Heusler TiFe2Sn (space group Fm-3m), -1% biaxial strain in the (001) plane by PW91 => calculated band gap 0.00 eV
Li2BiNbO6 (space group R3) by PET-OMAD-S (machine-learned potential) => elastic constant C44 82.43 GPa, Voigt-Reuss-Hill Poisson ratio ν_VRH 0.230, polycrystalline longitudinal sound velocity 5.696 km/s, polycrystalline transverse sound velocity 3.375 km/s, elastic Debye temperature θD 499.9 K
ordered MgS₀.₅Se₀.₅ (space group #166), -2.4% (112̄0) biaxial strain by PBEsol+D3(BJ) => electron effective mass m* 0.31 mₑ
ordered Hg₃P₀.₅As₀.₅ (space group #187) by PBE+D3(BJ) => mass per unit volume 12.19 g/cm³, mean nearest-neighbour distance 2.968 Å, length of lattice vector a 5.977 Å, lattice parameter c 5.767 Å, average nearest-neighbor distance at the 6-coordinate As site 2.988 Å
ordered W₀.₂₅Mo₀.₇₅ (space group #10), uniaxially strained by +1.2% along [001] by r2SCAN meta-GGA => volume per atom 15.8 Å3/atom
LiSrZrNbO6 (space group F-43m) by optB88-vdW => electron effective mass m* 0.49 mₑ
soda niter (sodium nitrate), -1.2% (0001) biaxial strain by PET-OMAD-S (machine-learned potential) => ΔE vs. the undeformed cell 0.744 meV atom⁻¹, mean in-plane stress σ∥ (positive = tensile) -0.791 GPa
ordered Sn₀.₅Ge₀.₅ (space group #156) by WC => bulk modulus B0 51 GPa
ordered Zn₀.₇₅Hg₀.₂₅Te (space group #186) by MACE-MPA-0 (machine-learned potential) => elastic constant C44 16.00 GPa
ordered Na₀.₅Li₀.₅CuSe (space group #99), uniaxially strained by -1.5% along [001] by PW91 => volume per atom 18.1 Å3/atom
CuAuO2 (space group R-3m), at 8 GPa by DFT (PBEsol) (remark: doubtful: the run may have ended in a false, metastable or unconverged electronic or spin state) => magnetic moment 0.00 μ_B/atom
niobium pentoxide (space group #55), +0.75% (001) biaxial strain by r2SCAN meta-GGA => volume per atom 17.5 Å3/atom [measured: unstrained Nb2O5 (C2/c): volume 11.91 Å³/atom (diffraction)]
HfAg3 (space group P63/mmc), on the lattice of HfPd3 by DFT (PBEsol) => density of states N(E) averaged over approximately EF ± 0.4 eV 0.931 states/eV per atom
cadmium chromium selenide (space group #227), keeping the CuCr₂Se₄ lattice by DFT (PBE) => magnetic moment 0.86 μ_B/atom [measured: unstrained CdCr2Se4 (spinel, Fd-3m): saturation moment per atom 0.86 μB (4.2 K)]
In₂TlGaTe₄ (space group #23) by DFT (PBEsol) => length of lattice vector a 6.903 Å, b lattice parameter 8.291 Å, lattice parameter c 8.321 Å, mass per unit volume 7.073 g/cm³, mean nearest-neighbour distance 2.882 Å, shortest In–neighbor distance in the first coordination shell 2.809 Å
MnZnTe₂ (space group #8), -0.75% (010) biaxial strain by DFT (PBE) => volume per atom 29.7 Å3/atom